Calculated properties

Pr4Ni13B4 (Cmmm) by DFT (PBE) → a-axis lattice constant 12.20 Å, lattice parameter b 12.26 Å, unit-cell edge length c 3.967 Å
C$_{6}$H$_{6}$N$_{4}$O$_{2}$ (P-1, triclinic), -3% biaxial strain in the (001) plane by HSE06+D3 → a-axis lattice constant 4.869 Å, lattice parameter b 6.829 Å, unit-cell edge length c 10.34 Å, mass per unit volume 1.707 g/cm^3, mean nearest-neighbour (NN) spacing 1.150 Å, shortest N–X distance (X in the first shell) 1.011 Å; vs experiment: C6H6N4O2 (P-1): a = 5.025, b = 7.098, c = 10.12 Å (single crystal, 153 K, single-crystal diffraction, on the paper's own axes)
AlGaSe$_{3}$ (Pmm2, orthorhombic) by HSE06 hybrid DFT → a-axis lattice constant 3.858 Å, lattice parameter b 11.69 Å, unit-cell edge length c 5.666 Å, mass per unit volume 4.334 g/cm^3, mean nearest-neighbour (NN) spacing 2.371 Å
Ru$_{4}$NiAl$_{5}$ (C2/m, monoclinic), -1.5% uniaxial strain along [010] by r2SCAN meta-GGA → a-axis lattice constant 12.63 Å, lattice parameter b 4.125 Å, unit-cell edge length c 5.141 Å, mass per unit volume 7.711 g/cm^3, mean nearest-neighbour (NN) spacing 2.529 Å, shortest Al–X distance (X in the first shell) 2.509 Å
C$_{6}$FI$_{2}$N$_{3}$O$_{6}$ (C2, monoclinic) by HSE06+D3 → a-axis lattice constant 11.09 Å, lattice parameter b 8.758 Å, unit-cell edge length c 6.371 Å, mass per unit volume 2.607 g/cm^3, mean nearest-neighbour (NN) spacing 1.372 Å, β (conventional cell) 95.98 deg
Pb4SnS3Se2 (I4/mmm), at 2 GPa by r2SCAN meta-GGA → a-axis lattice constant 4.221 Å, unit-cell edge length c 29.79 Å, mass per unit volume 7.519 g/cm^3, mean nearest-neighbour (NN) spacing 2.937 Å, shortest Pb–X distance (X in the first shell) 2.917 Å, distance from Pb to its farthest first-shell neighbor 3.069 Å
TiCo$_{4}$Al$_{3}$ (I4/mmm, tetragonal), at 6 GPa by r2SCAN meta-GGA → a-axis lattice constant 4.003 Å, unit-cell edge length c 11.37 Å, mass per unit volume 6.648 g/cm^3, mean nearest-neighbour (NN) spacing 2.442 Å, shortest Co–X distance (X in the first shell) 2.434 Å, distance from Co to its farthest first-shell neighbor 2.463 Å
La$_{5}$Ni$_{2}$Ag$_{2}$In$_{2}$ (Pbam, orthorhombic) by DFT (PBE) → a-axis lattice constant 8.309 Å, lattice parameter b 18.39 Å, unit-cell edge length c 3.746 Å
Zr$_{6}$SiSb$_{2}$ (P-62m, hexagonal) by r2SCAN meta-GGA → a-axis lattice constant 7.563 Å, unit-cell edge length c 3.949 Å, mass per unit volume 6.951 g/cm^3, mean nearest-neighbour (NN) spacing 2.844 Å
InAlP2 (P-4m2) by DFT (PBEsol) → a-axis lattice constant 4.008 Å, unit-cell edge length c 5.665 Å, mass per unit volume 3.718 g/cm^3, mean nearest-neighbour (NN) spacing 2.420 Å, shortest P–X distance (X in the first shell) 2.385 Å, distance from P to its farthest first-shell neighbor 2.527 Å
PtZn$_{2}$Ge (P6$_{3}$/mmc, hexagonal) by r2SCAN meta-GGA → a-axis lattice constant 4.295 Å, unit-cell edge length c 7.966 Å, mass per unit volume 10.40 g/cm^3, mean nearest-neighbour (NN) spacing 2.545 Å, shortest Zn–X distance (X in the first shell) 2.611 Å, distance from Zn to its farthest first-shell neighbor 2.834 Å
Bi$_{2}$Te$_{3}$ (dibismuth tritelluride) (C2, monoclinic) by HSE06+D3 → a-axis lattice constant 4.377 Å, lattice parameter b 21.67 Å, unit-cell edge length c 7.517 Å, mass per unit volume 7.459 g/cm^3, mean nearest-neighbour (NN) spacing 3.081 Å, shortest Te–X distance (X in the first shell) 3.038 Å; vs experiment: Bi2Te3 (tellurobismuthite, R-3m): density = 7.65 g/cm³
InPd$_{4}$BiSb$_{2}$ (Cm, monoclinic), Imm2 order by r2SCAN meta-GGA → a-axis lattice constant 8.130 Å, lattice parameter b 11.48 Å, unit-cell edge length c 4.143 Å, mass per unit volume 9.867 g/cm^3, mean nearest-neighbour (NN) spacing 2.729 Å
In$_{6}$Se$_{5}$S (P3m1, trigonal) by r²SCAN+D3(BJ) → a-axis lattice constant 3.999 Å, unit-cell edge length c 25.14 Å, mass per unit volume 5.322 g/cm^3, mean nearest-neighbour (NN) spacing 2.624 Å
Ag$_{4}$TeO$_{4}$S (P2$_{1}$3, cubic), at 5 GPa by r2SCAN meta-GGA → a-axis lattice constant 8.499 Å, mass per unit volume 7.089 g/cm^3, mean nearest-neighbour (NN) spacing 1.980 Å, shortest O–X distance (X in the first shell) 1.460 Å, distance from O to its farthest first-shell neighbor 1.485 Å, ΔV/V$_{0}$ -7.810 %; vs experiment: Ag4TeO4S (P213) at ambient pressure: a = 8.626 Å (powder X-ray diffraction)
VPt$_{7}$Ge$_{2}$ (I4/mmm, tetragonal) by DFT (PBEsol) → a-axis lattice constant 3.896 Å, unit-cell edge length c 20.67 Å, mass per unit volume 16.53 g/cm^3, mean nearest-neighbour (NN) spacing 2.577 Å
Mg$_{2}$CdZnTe$_{4}$ (P-4m2, tetragonal) by HSE06 hybrid DFT → a-axis lattice constant 4.521 Å, unit-cell edge length c 12.86 Å, mass per unit volume 4.654 g/cm^3, mean nearest-neighbour (NN) spacing 2.756 Å
TiTaNbN$_{3}$ (P3m1, trigonal), at 6 GPa by r2SCAN meta-GGA → a-axis lattice constant 3.035 Å, unit-cell edge length c 7.630 Å, mass per unit volume 9.925 g/cm^3, mean nearest-neighbour (NN) spacing 2.144 Å, shortest N–X distance (X in the first shell) 2.103 Å, distance from N to its farthest first-shell neighbor 2.227 Å
Sc$_{2}$C (discandium carbide) (P-3m1, trigonal), at 16 GPa by r2SCAN meta-GGA → a-axis lattice constant 3.183 Å, unit-cell edge length c 5.329 Å, mass per unit volume 3.620 g/cm^3, mean nearest-neighbour (NN) spacing 2.212 Å, shortest C–X distance (X in the first shell) 2.212 Å, distance from C to its farthest first-shell neighbor 2.212 Å
Ir4Sb4SeS3 (R3) by HSE06 hybrid DFT → a-axis lattice constant 8.620 Å, unit-cell edge length c 10.45 Å, mass per unit volume 10.60 g/cm^3, mean nearest-neighbour (NN) spacing 2.484 Å
Pb$_{5}$S$_{2}$SeTe$_{2}$ (I4mm, tetragonal), +3% biaxial strain in the (110) plane by r2SCAN meta-GGA → a-axis lattice constant 4.471 Å, unit-cell edge length c 33.01 Å, mass per unit volume 7.224 g/cm^3, mean nearest-neighbour (NN) spacing 2.924 Å, shortest Te–X distance (X in the first shell) 3.095 Å, distance from Te to its farthest first-shell neighbor 3.802 Å
VReTe$_{4}$ (Cm, monoclinic), at 4 GPa by r²SCAN+D3(BJ) → a-axis lattice constant 13.47 Å, lattice parameter b 3.414 Å, unit-cell edge length c 6.141 Å, mass per unit volume 9.017 g/cm^3, mean nearest-neighbour (NN) spacing 2.661 Å, mean bond length between the Te site and its 3 nearest neighbours 2.684 Å
Cu$_{2}$CdIn$_{2}$Se$_{5}$ (Cm, monoclinic), +0.8% biaxial strain in the (001) plane by r2SCAN meta-GGA → a-axis lattice constant 21.82 Å, lattice parameter b 4.195 Å, unit-cell edge length c 5.794 Å, mass per unit volume 5.616 g/cm^3, mean nearest-neighbour (NN) spacing 2.482 Å, shortest In–X distance (X in the first shell) 2.592 Å
InPbSb (P6$_{3}$mc, hexagonal) by r2SCAN meta-GGA → a-axis lattice constant 4.401 Å, unit-cell edge length c 11.39 Å, mass per unit volume 7.715 g/cm^3, mean nearest-neighbour (NN) spacing 3.069 Å, shortest Sb–X distance (X in the first shell) 3.030 Å, distance from Sb to its farthest first-shell neighbor 3.149 Å